DFT results

Formula & Symmetry & System & experimental value & Functional & Remark & Result \\
\hline
orthorhombic lanthanum scandate & - & Ti(Sc) center, Ti doping level: 25% & undoped LaScO3 (Pnma): band gap 6.0 eV (onset of optical conductivity) & PBE+U & - & calculated widest gap near the Fermi level 2.131 eV; calculated gap between filled and empty levels 1.526 eV \\
SnGeO4 & P-421m & (100) surface, 6.9 Å film & - & PBE+D3(BJ) & doubtful: it includes the strain energy of another functional's geometry & surface energy 1.30 J/m2 \\
AlBN2 & P3m1 & (11-20) facet, t_film = 5.7 Å & - & GGA-PBE & - & electron affinity 2.72 eV \\
germanium & Ia-3 & (1 1 0) facet, H-terminated 7.4 Å slab & - & BLYP & - & ionization potential 4.29 eV \\
rhombohedral chromium(III) chloride & - & nanosheet, 2-layer slab & - & r2SCAN+rVV10 & - & largest spin moment on one atom 2.701 μB \\
LiFe2ZnAs2 & Pmma & (110) surface, 3.8 Å film & - & rVV10 & doubtful & work function 4.44 eV \\
FePtNi2 & Pmmm & (110) surface, 6.3 Å film & - & GGA-PBEsol & - & density of states within about 0.2 eV of the Fermi level 1.010 states/eV per atom; spin polarisation near the Fermi level -73.81 %; largest spin moment on one atom 2.964 μB \\
Ru4IrCu3Al6 & Amm2 & Ga(Al) center (site 3 of 6), Ga doping level: 16.7% & - & r²SCAN & - & density of states within about 0.4 eV of the Fermi level 0.455 states/eV per atom \\
NaCu4S4 & P-3m1 & - & - & GGA-PBE & - & formation energy -0.38 eV/atom \\
Sn2Ge2H & - & nanosheet, bromine replacing the outermost hydrogen & - & r2SCAN+rVV10 & - & electron affinity 5.74 eV \\
M'-lutetium tantalate & - & (0 1 0) facet, t_film = 16.2 Å & - & GGA-PBEsol & - & calculated band gap 4.03 eV \\
Ga2AlP2As & Cm & - & - & PET-MAD-S 1.6 (machine-learned potential) & - & volume 21.1 Å³/atom \\